Computed values

Formula, Space group, experiment, Method, Remark, Highest Γ-point phonon frequency [cm-1]
GaZn₂CuSe₄, R3m, -, DFT (r2SCAN), without LO-TO splitting, 258
Na₂SbF₅, P2₁2₁2₁, -, DFT (r2SCAN), without LO-TO splitting, 521
GaInZnO₄, Cmcm, -, DFT (r2SCAN), without LO-TO splitting, 722
MnFeTi(PO4)3, R3c, -, r2SCAN+U, without LO-TO splitting, 1233
Au3SnP7, P21/m, -, DFT (r2SCAN), without LO-TO splitting, 461
alpha-Bi2O3, P21/c, -, DFT (r2SCAN), without LO-TO splitting, 543
IrCuCaO₅, P1, -, DFT (r2SCAN), without LO-TO splitting, 725
Sc₂Mn₂O₇, Fd3̄m, -, PBEsol+U, without LO-TO splitting, 747
RhAg₂F₈, C2/m, -, DFT (r2SCAN), has imaginary modes; without LO-TO splitting, 586
alpha-AlCuCl₄, -, -, DFT (r2SCAN), without LO-TO splitting, 511
AuAl, Pnma, -, DFT (r2SCAN), without LO-TO splitting, 329
BeZnS₂, P3m1, -, DFT (r2SCAN), without LO-TO splitting, 561
BaGa2Te2S2, Cccm, -, r2SCAN+rVV10, without LO-TO splitting, 357
HgYCsSe₃, Cmcm, -, r2SCAN+rVV10, without LO-TO splitting, 207
W₅N₆, P6₃/mcm, -, DFT (r2SCAN), without LO-TO splitting, 713
AgAu2PS4, I222, -, r2SCAN+rVV10, has imaginary modes; without LO-TO splitting, 521
Cu₂O, Cmcm, "Cu2O (cuprite, Pn-3m): highest zone-centre phonon 605 cm⁻¹ (single crystal, infrared reflectance with Kramers-Kronig transformation)", DFT (r2SCAN), without LO-TO splitting, 671
Pu₃Ba₄LiO₁₂, C2/m, -, DFT (r2SCAN), has imaginary modes; without LO-TO splitting, 718
corkite (PbFe₃PO₁₄SH₆), -, -, r2SCAN+U, without LO-TO splitting, 3543
Ag3VSe2S2, Cmm2, -, r2SCAN+rVV10, without LO-TO splitting, 397
La₂SF₄, P4₂/mnm, -, DFT (r2SCAN), without LO-TO splitting, 388
TiSnO3, P21/m, "TiSnO3 (R-3): highest zone-centre phonon 706 cm⁻¹ (powder, 300 K, Raman)", r2SCAN+rVV10, without LO-TO splitting, 793
Sr3CaO4, Pm-3m, -, DFT (r2SCAN), without LO-TO splitting, 348
PtCoSr₃O₆, C2/c, -, r2SCAN+U, has imaginary modes; without LO-TO splitting, 636